First-principles data

Within PBE, a B dopant on a C site in rhombohedral HfNbC2 [R-3m, #166] (1-in-14 replacement) is found to have a DOS within ~0.4 eV of EF of 0.307 states/eV per atom.
Within MACE-MPA-0 (machine-learned potential), tetragonal KIn4 [I4/mmm, #139] is found to have a volume of 31.9 Å³/atom.
Within LDA, a (010) film of TiGeSi (about 8 Å thick (on the ordered crystal's own axes), with Ta for the outermost Ge) is found to have a DOS within ~0.2 eV of EF of 0.737 states/eV per atom.
Sc3In2N5 [Immm] was studied in LDA (remark: doubtful: it includes the strain energy of another functional's geometry), where its E_form equals -1.35 eV per atom.
Neutral interstitial F in orthorhombic VO2 [Pnma, #62] (24-atom simulation cell, V-rich chemical potentials) was studied in PBEsol, where its defect formation enthalpy ΔHf equals -2.59 eV.
hexagonal Fe6Sn3Si2Ge [P-6m2, #187] was studied in PET-OMat-S (machine-learned potential), where its bulk modulus equals 115 GPa.
orthorhombic CdMnZnTe3 [Imm2, #44] was studied in LDA, where its largest single-site spin moment (m_max) equals 4.552 μB.
The (001) surface of rock-salt LiCl [Fm-3m] (10.3 Å film) was studied in PBE (remark: doubtful), where its average nearest-neighbor distance ⟨dNN⟩ equals 2.501 angstrom.
Within PBEsol, monoclinic In2SnSiO7 (010) [Cm, #8] (t_film = 13.3 Å) is found to have an IP of 6.97 eV.
Within PBE, a Ta dopant on a Zr site in rhombohedral Zr2MoRh3 [R-3m, #166] (-1.5% equibiaxial strain in (0001) ∥ cubic {111}, replacing 1 in every 8) is found to have a DOS within ~0.4 eV of EF of 0.921 states/eV per atom.
Within PBEsol, PdNiGaAl [P4mm] is found to have a unit cell dimension a of 2.942 angstrom, a lattice constant c of 6.000 angstrom, a theoretical density of 8.371 g/cm^3, an average nearest-neighbor distance ⟨dNN⟩ of 2.523 angstrom and a shortest nearest-neighbor distance of 2.488 angstrom.
A nanosheet of 3R-InSe (2 layers thick) was studied in MS2, where its electron affinity χ equals 4.45 eV. In the lab, InSe (layered, R3m) shows an electron affinity of 4.45 eV (few layers).